DFT results

Crystal  Space group  System  measured  Theory  K0 [GPa]
AgAuHgS2  No. 4  spin polarization neglected  -  DFT (r2SCAN)  58
Ni8V  No. 139  -  -  DFT-PBE  206
AuO4V  No. 15  -  -  DFT (r2SCAN)  77
InPtTm  No. 189  -  -  DFT-PBE  104
BiCuOSe  No. 129  -  bulk modulus 83 GPa (powder, synchrotron XRD in diamond anvil cell)  r²SCAN+rVV10  91
KCaAu2Sb2  P-3m1  -  -  r²SCAN+rVV10  43
CdSnTe4Tl2  No. 121  -  -  r²SCAN+rVV10  27
BCa2Ni2  No. 15  -  -  DFT (r2SCAN)  59
Lu2S3  Pnma  -  -  DFT-PBE  80
Al2Au3PtSc3  No. 38  spin polarization neglected  -  DFT (r2SCAN)  121
CuGaGeTe4  No. 82  -  -  r²SCAN+rVV10  40
O2Pb  No. 166  -  O2Pb (rutile type, P42/mnm): bulk modulus 175 GPa  r²SCAN+rVV10  85
MS2-LiB  P63/mmc  -  -  DFT-PBE  36
GaScZn  No. 194  -  -  DFT (r2SCAN)  91
NiPTa  No. 62  -  -  DFT (r2SCAN)  248
MoN2V  No. 187  -  -  DFT-PBE  339